LaSb3O9 (P21/m): theory against experiment

Volume: calculated: r2SCAN meta-GGA 12.93 Å³/atom | lab: 13.25 Å³/atom (293 K, diffraction)